First-principles data

Calculations on La$_4$PtIn$_2$Ge$_3$ (Immm) with DFT-PBE yield an E$_{form}$ of -0.82 eV atom⁻¹.

With r2SCAN+U+rVV10, we obtain for LiMnRhO$_4$ (Imma) (remark: the magnetic order is undecided) a net spin moment of 0.43 μB per atom.

Calculations on LaRhSn (Pnma) with DFT-r2SCAN yield a density of 8.58 g cm⁻³, an E$_{coh}$ of 5.14 eV atom⁻¹ and an electronic DOS g(E$_F$) of 0.286 per eV per atom.

Calculations on FeHPO$_4$ (P2$_1$) with r2SCAN+U yield a density of 3.54 g cm⁻³ and an energy relative to competing phases of 38 meV per atom.

Calculations on Li$_2$ZnN$_2$ (P4$_2$/nmc) with DFT-r2SCAN yield a largest atom-resolved magnetic moment of 0.75 Bohr magnetons, a magnetisation μ$_{0M}$ of 0.45 T, an absolute spin polarisation at the Fermi level of 100 % and an energy gain of the FM state over the most stable alternative spin configuration of 51 meV per magnetic atom.

Calculations on Cs2MoBr2Cl4 (I4/mmm) with r2SCAN+U+rVV10 yield a density of 3.93 g cm⁻³ and an energy relative to competing phases of 0 meV per atom.

Calculations on CeLuNp2O6 (P1) with DFT-r2SCAN yield a theoretical E$_g$ of 0.63 eV.

Calculations on Mn<sub>2</sub>OsC<sub>6</sub>N<sub>6</sub> (P-31m, trigonal) with DFT-r2SCAN yield a net spin moment of 0.00 μB per atom.

With r2SCAN+U, we obtain for Co$_2$O(PO$_4$) (I4$_1$/amd) an E$_{form}$ of -1.81 eV atom⁻¹.

With DFT-HSE06, we obtain for AlThNbO$_6$ (Cm) a net spin moment of 0.00 μB per atom.

With DFT-r2SCAN, we obtain for Ac$_2$CuO$_4$ (I4/mmm) a density of 8.75 g cm⁻³, an energy relative to competing phases of 17 meV per atom and an E$_{coh}$ of 5.98 eV atom⁻¹.

Calculations on TcO$_3$·H$_2$O (Cm) (bands: r2scan) with constrained RPA (on r2SCAN's bands without spin) yield a partially screened Coulomb interaction U of the frontier d bands (cRPA) of 2.8 eV, an intra-atomic exchange parameter J$_{cRPA}$ for the frontier d states of 0.24 eV, a U/W (cRPA, frontier d bands) of 0.66 and a ratio of the intersite electron-transfer energy cost to the hopping-induced orbital broadening of 0.86.

With DFT-r2SCAN, we obtain for LiCoSeS (I212121) a theoretical E$_g$ of 0.00 eV.

With DFT-r2SCAN, we obtain for LiV$_4$O$_5$ (P-1) a density of 5.17 g cm⁻³, an E$_{coh}$ of 5.82 eV atom⁻¹ and an electronic DOS g(E$_F$) of 0.229 per eV per atom.

Calculations on TiVMn (Imma) with DFT-r2SCAN yield an atomic volume of 14.4 Å³ per atom.

With r2SCAN+U, we obtain for Li$_6$CoOF$_6$ (I4/mmm) a density of 3.26 g cm⁻³ and an energy relative to competing phases of 29 meV per atom.

Calculations on K$_3$CrSe$_3$ (P6$_3$/mcm) with DFT-PBE yield a largest atom-resolved magnetic moment of 2.82 Bohr magnetons, a magnetisation μ$_{0M}$ of 0.00 T and an energy gain of the FM state over the most stable alternative spin configuration of -56 meV per magnetic atom.

With r2SCAN+D4, we obtain for (N$_3$S$_4$)(Br$_3$) (Cmcm) a density of 2.67 g cm⁻³ and an energy relative to competing phases of 347 meV per atom.

With r2SCAN+rVV10, we obtain for RbTiBr3 (P63/mmc) an atomic volume of 29.9 Å³ per atom.

Calculations on SrCrF$_4$ (I4/mcm) with r2SCAN+rVV10 yield a density of 4.13 g cm⁻³, an energy relative to competing phases of 25 meV per atom and an E$_{coh}$ of 5.06 eV atom⁻¹. Measurements on SrCrF4 (I-4c2) find a density of 4.07 g/cm³ (X-ray density, X-ray diffraction).

Calculations on AlGeMoO$_6$ (Cmmm) with r2SCAN+U yield a bulk elastic modulus of 251 GPa.

With DFT-r2SCAN, we obtain for LaOsPH (P4/nmm) a net spin moment of 0.00 μB per atom.

With DFT-r2SCAN, we obtain for CoMnVN$_3$ (Cc) an E$_{form}$ of -0.58 eV atom⁻¹.

With DFT-HSE06, we obtain for HfSnO$_4$ (P-4m2) a theoretical lowest direct bandgap of 3.76 eV, a density of 8.88 g cm⁻³ and an energy relative to competing phases of 126 meV per atom.

With DFT-PBE, we obtain for La2MnRhO6 (P21/c) an E$_{form}$ of -2.35 eV atom⁻¹.

With DFT-r2SCAN, we obtain for CaMnAsF (P4/nmm) an E$_{form}$ of -2.18 eV atom⁻¹.

Calculations on KMo$_2$F$_7$ (I4/mmm) with r2SCAN+U yield an E$_{form}$ of -2.77 eV atom⁻¹.

Calculations on NaCuS (Pnma) with HSEsol yield an atomic volume of 20.2 Å³ per atom.

With DFT-r2SCAN, we obtain for La$_3$Y$_2$Sb$_3$As (P6$_3$/mcm) an atomic volume of 29.6 Å³ per atom.

With DFT-r2SCAN, we obtain for Rb$_2$CuP (Cmcm) a density of 3.77 g cm⁻³, an energy relative to competing phases of -31 meV per atom and an E$_{coh}$ of 2.59 eV atom⁻¹.

Calculations on CoO2H (R-3m) with DFT-r2SCAN yield an atomic volume of 7.6 Å³ per atom. When CoO2H (P63/mmc) is measured, the volume is 7.77 Å³/atom (diffraction).

With DFT-HSE06, we obtain for FeCrF$_6$ (R-3) an E$_{form}$ of -2.87 eV atom⁻¹.